Calculated properties

Sn₃Si₇ in No. 160 (-2.4% equibiaxial strain in (0001)) was studied in r2SCAN meta-GGA, where its E(ε) − E(0) equals 15.55 meV atom⁻¹ and its ⟨σ_∥⟩ (tension positive) equals -4.443 GPa. tausonite (SrTiO₃) (Pmmm initial structure) was studied in rigid-ion Morse (force field), where its structural energy difference relative to the P4mm form equals 0.00 meV atom⁻¹. Within SevenNet-0 (machine-learned potential), Lu₂Zr₂O₇ pyrochlore is found to have a formation energy of -3.43 eV atom⁻¹. LiVTe₂ in No. 166 was studied in r2SCAN meta-GGA, where its magnetization M equals 0.51 μB per atom. Within HSE06@PBE, Al₂SeS in No. 31 (P = 2 GPa) is found to have a calculated lowest direct bandgap of 2.636 eV. WCu₂Al in No. 225 was studied in MACE-MPA-0 (machine-learned potential) (remark: without LO-TO splitting), where its ω_max(Γ) equals 261 1/cm. Within WC, Ta₂NbN₃ in No. 46 is found to have an average volume per atom of 11.3 A^3/atom. Within MACE-MPA-0 (machine-learned potential), Pb₈Se₇Te in No. 12 (-2% equibiaxial strain in (100)) is found to have an E(ε) − E(0) of 4.592 meV atom⁻¹ and a ⟨σ_∥⟩ (tension positive) of -1.196 GPa. Within DFT-LDA, NbTe₂ in No. 160 is found to have an average volume per atom of 24.6 A^3/atom. When NbTe2 (C2/m) is measured, the volume is 26.20 Å³/atom (diffraction). A 2D form of InGaSe₂ (strained +4.8% along both in-plane axes) was studied in GGA-PBEsol, where its E(ε) − E(0) equals 31.88 meV atom⁻¹ and its mean in-plane stress (σ_xx + σ_yy)/2 (negative in compression) equals 3.036 N/m. rock-salt SnTe was studied in rev-vdW-DF2, where its G_VRH equals 26.84 GPa, its modulus of elasticity (Hill average) equals 65.72 GPa, its C11 equals 113.3 GPa, its C12 equals 2.89 GPa and its C44 equals 15.81 GPa. As measured, SnTe (Fm-3m) has a shear modulus of 20.8 GPa (isotropic average of measured elastic constants), a Young's modulus of 51.2 GPa (ultrasonic pulse echo), a C11 of 112.5 GPa (298 K), a C12 of 2.1 GPa (298 K) and a C44 of 11.72 GPa (298 K). Within r2SCAN+D3(BJ), WSeTe in No. 164 (+1% equibiaxial strain in (0001)) (remark: without LO-TO splitting) is found to have an ω_max(Γ) of 282 1/cm.